Simulation summary

Ta3VW2C3 (space group P3m1); r²SCAN; basal-plane resistivity due to electron-phonon scattering at 300 K 23.49 μΩ-cm; c-axis electron-phonon resistivity at 300 K 24.91 μΩ-cm; electron-phonon interaction constant lambda 0.385; conduction-electron mean free path at 300 K 6.781 nm
Ti6HfSiC4 (space group P-6m2), on the lattice of Ti6AlSiC4; PBEsol; basal-plane resistivity due to electron-phonon scattering at 300 K 22.91 μΩ-cm; c-axis electron-phonon resistivity at 300 K 130.9 μΩ-cm; electron-phonon interaction constant lambda 0.367; conduction-electron mean free path at 300 K 7.997 nm
C$_2$Lu$_3$ (space group P-3m1), in the unit cell of Y$_3$C$_2$; r²SCAN (remark: doubtful); basal-plane resistivity due to electron-phonon scattering at 300 K 32.33 μΩ-cm; c-axis electron-phonon resistivity at 300 K 1790 μΩ-cm; electron-phonon interaction constant lambda 0.188; conduction-electron mean free path at 300 K 9.513 nm
D022 Ni$_3$W; r²SCAN; basal-plane resistivity due to electron-phonon scattering at 300 K 16.48 μΩ-cm; c-axis electron-phonon resistivity at 300 K 54.95 μΩ-cm; electron-phonon interaction constant lambda 0.398; conduction-electron mean free path at 300 K 5.596 nm
Cu$_4$Ge$_2$Zr$_3$ (space group P-62m); PBEsol (remark: doubtful); basal-plane resistivity due to electron-phonon scattering at 300 K 82.11 μΩ-cm; c-axis electron-phonon resistivity at 300 K 77.09 μΩ-cm; electron-phonon interaction constant lambda 0.259; conduction-electron mean free path at 300 K 5.340 nm
Ag$_2$PtZn (space group P-6m2), in the unit cell of PtAuAg$_2$; PBEsol; basal-plane resistivity due to electron-phonon scattering at 300 K 5.546 μΩ-cm; c-axis electron-phonon resistivity at 300 K 10.03 μΩ-cm; electron-phonon interaction constant lambda 0.276; conduction-electron mean free path at 300 K 15.87 nm
phi-AgIn$_2$; r²SCAN; basal-plane resistivity due to electron-phonon scattering at 300 K 13.07 μΩ-cm; c-axis electron-phonon resistivity at 300 K 15.48 μΩ-cm; electron-phonon interaction constant lambda 0.823; conduction-electron mean free path at 300 K 7.625 nm
rock-salt lanthanum monoxide (space group Fm-3m), biaxially strained by +1.5% in the (001) plane; r²SCAN (remark: doubtful); basal-plane resistivity due to electron-phonon scattering at 300 K 43.87 μΩ-cm; c-axis electron-phonon resistivity at 300 K 40.39 μΩ-cm; electron-phonon interaction constant lambda 1.429; conduction-electron mean free path at 300 K 2.250 nm; vs measured: unstrained LaO (Fm-3m): electron–phonon coupling constant = 0.68 (polycrystal, by McMillan's formula, McMillan equation); unstrained LaO (NaCl type, Fm-3m): resistivity = 270 μΩ cm (300 K)
AgPtPd2 (space group P4/mmm), on the lattice of MgPtPd2; PBEsol; basal-plane resistivity due to electron-phonon scattering at 300 K 6.126 μΩ-cm; c-axis electron-phonon resistivity at 300 K 5.418 μΩ-cm; electron-phonon interaction constant lambda 0.272; conduction-electron mean free path at 300 K 16.00 nm
Al$_3$Rh$_2$Ru (space group P4/mmm); r²SCAN; basal-plane resistivity due to electron-phonon scattering at 300 K 5.472 μΩ-cm; c-axis electron-phonon resistivity at 300 K 4.641 μΩ-cm; electron-phonon interaction constant lambda 0.154; conduction-electron mean free path at 300 K 36.94 nm
Al$_2$PdPt$_3$Zr$_2$ (space group P3m1), in the unit cell of Zr$_2$PdNi$_3$Al$_2$; r²SCAN; basal-plane resistivity due to electron-phonon scattering at 300 K 15.54 μΩ-cm; c-axis electron-phonon resistivity at 300 K 27.20 μΩ-cm; electron-phonon interaction constant lambda 0.338; conduction-electron mean free path at 300 K 7.594 nm
AlC$_2$RuTi$_4$ (space group P-6m2); r²SCAN (remark: doubtful); basal-plane resistivity due to electron-phonon scattering at 300 K 60.72 μΩ-cm; c-axis electron-phonon resistivity at 300 K 81.04 μΩ-cm; electron-phonon interaction constant lambda 0.680; conduction-electron mean free path at 300 K 2.747 nm
CaIrAl4Si2 (space group P4/mmm); r²SCAN; basal-plane resistivity due to electron-phonon scattering at 300 K 24.90 μΩ-cm; c-axis electron-phonon resistivity at 300 K 44.52 μΩ-cm; electron-phonon interaction constant lambda 0.287; conduction-electron mean free path at 300 K 11.83 nm
CHfInTa (space group P-3m1), in the unit cell of TaNbInC; r²SCAN; basal-plane resistivity due to electron-phonon scattering at 300 K 27.18 μΩ-cm; c-axis electron-phonon resistivity at 300 K 69.40 μΩ-cm; electron-phonon interaction constant lambda 0.346; conduction-electron mean free path at 300 K 10.09 nm
Au$_5$SbSi (space group P4/mmm); r²SCAN; basal-plane resistivity due to electron-phonon scattering at 300 K 20.91 μΩ-cm; c-axis electron-phonon resistivity at 300 K 51.30 μΩ-cm; electron-phonon interaction constant lambda 0.612; conduction-electron mean free path at 300 K 6.419 nm
Pt5Cu (space group P4/mmm), on the lattice of Au5Cu; PBEsol; basal-plane resistivity due to electron-phonon scattering at 300 K 20.56 μΩ-cm; c-axis electron-phonon resistivity at 300 K 27.61 μΩ-cm; electron-phonon interaction constant lambda 0.532; conduction-electron mean free path at 300 K 4.414 nm
IrV (space group I4$_1$/amd); r²SCAN; basal-plane resistivity due to electron-phonon scattering at 300 K 31.50 μΩ-cm; c-axis electron-phonon resistivity at 300 K 32.56 μΩ-cm; electron-phonon interaction constant lambda 0.623; conduction-electron mean free path at 300 K 3.346 nm
Sc3Zn2Ga (space group P4/mmm); r²SCAN; basal-plane resistivity due to electron-phonon scattering at 300 K 31.74 μΩ-cm; c-axis electron-phonon resistivity at 300 K 33.29 μΩ-cm; electron-phonon interaction constant lambda 0.298; conduction-electron mean free path at 300 K 4.951 nm
N$_3$Nb$_2$Ti (space group P6$_3$/mmc); r²SCAN; basal-plane resistivity due to electron-phonon scattering at 300 K 50.61 μΩ-cm; c-axis electron-phonon resistivity at 300 K 43.40 μΩ-cm; electron-phonon interaction constant lambda 0.542; conduction-electron mean free path at 300 K 5.047 nm
CuHfZr$_4$ (space group P4/mmm); r²SCAN; basal-plane resistivity due to electron-phonon scattering at 300 K 59.29 μΩ-cm; c-axis electron-phonon resistivity at 300 K 109.8 μΩ-cm; electron-phonon interaction constant lambda 0.927; conduction-electron mean free path at 300 K 2.021 nm
GeMo$_3$SnTi$_3$ (space group R3); r²SCAN (remark: doubtful); basal-plane resistivity due to electron-phonon scattering at 300 K 226.4 μΩ-cm; c-axis electron-phonon resistivity at 300 K 199.3 μΩ-cm; electron-phonon interaction constant lambda 1.177; conduction-electron mean free path at 300 K 0.959 nm
Al$_2$NiRh (space group P4/mmm); r²SCAN; basal-plane resistivity due to electron-phonon scattering at 300 K 8.649 μΩ-cm; c-axis electron-phonon resistivity at 300 K 10.33 μΩ-cm; electron-phonon interaction constant lambda 0.251; conduction-electron mean free path at 300 K 18.33 nm
P$_3$Ta$_2$ (space group P-6m2), in the unit cell of Mo$_2$P$_3$; r²SCAN; basal-plane resistivity due to electron-phonon scattering at 300 K 72.33 μΩ-cm; c-axis electron-phonon resistivity at 300 K 94.97 μΩ-cm; electron-phonon interaction constant lambda 0.844; conduction-electron mean free path at 300 K 2.570 nm
CuO (space group P42/mmc), +2.4% uniaxial strain along [001]; r²SCAN; basal-plane resistivity due to electron-phonon scattering at 300 K 48.32 μΩ-cm; c-axis electron-phonon resistivity at 300 K 22.19 μΩ-cm; electron-phonon interaction constant lambda 0.439; conduction-electron mean free path at 300 K 3.601 nm